We ran hybrid DFT (HSE06) on the neutral v_Rh defect (site 1 of 3) in Rh3Ir2 (space group No. 2) (30-atom supercell) and found that its DOS near E_F (about ±0.4 eV) is 0.839 states/eV per atom. When the Bi_V defect (site 1 of 3) in V5S8 (space group No. 12) (1/10 substitution) is calculated with r²SCAN+D3(BJ), the cell spin magnetic moment is 16 Bohr magnetons and the highest spin moment of any atom is 2.003 Bohr magnetons. We ran DFT (r2SCAN) on Ag2Pd6B(111) surface (space group No. 225) (18.5 Å thick film) and found that its surface energy per unit area is 1.3 J/m2. We ran hybrid DFT (HSE06) on the neutral P_In defect in ordered In0.25Al0.75P0.75As0.25 (space group No. 25) (32-atom supercell) (remark: doubtful: the k-points may have missed a band edge, or a crossing of bands) and found that its calculated energy of the lowest unoccupied state relative to the highest occupied state is 0.493 eV. We ran r²SCAN+SOC on Y4LaP5 (space group No. 71) and found that its atomic volume is 24 Å^3/atom. We ran DFT (r2SCAN) on VLi6SbO8 (space group No. 3) (remark: doubtful) and found that its hole eff. mass (directional harmonic avg.) is 1.841 m0. When the Lu_Cr defect in C40 CrSi2 (1/9 substitution) is calculated with DFT (r2SCAN), the calculated energy of the lowest unoccupied state relative to the highest occupied state is 0.000 eV. When the Ru_Be defect in zincblende BeTe (1/27 substitution) is calculated with DFT (r2SCAN), the cell spin magnetic moment is 2 Bohr magnetons and the highest spin moment of any atom is 1.390 Bohr magnetons. Measurements on Ga2ZnSe4 (defect stannite, I-42m) find a bulk modulus of 47 GPa (powder, 300 K, high-pressure X-ray diffraction). We ran DFT (r2SCAN) on Ga2ZnSe4 (space group No. 227) and found that its compression modulus is 74 GPa. We ran hybrid DFT (HSE06) on Bi substituting for As (site 1 of 2) in Sc4As3Te (space group P63/mmc) (16.7% Bi) and found that its DOS near E_F (about ±0.4 eV) is 0.286 states/eV per atom. We ran DFT (r2SCAN) on the Bi_Se defect (8-fold site) in ZrSe2 (space group No. 129) (1/16 substitution) and found that its calculated energy of the lowest unoccupied state relative to the highest occupied state is 0.000 eV. We ran mBEEF on the neutral v_Fr defect in Au3Rb2Fr (space group No. 123) (24-atom supercell) and found that its calculated widest band gap in the vicinity of the Fermi level is 0.714 eV and its calculated energy of the lowest unoccupied state relative to the highest occupied state is 0.000 eV.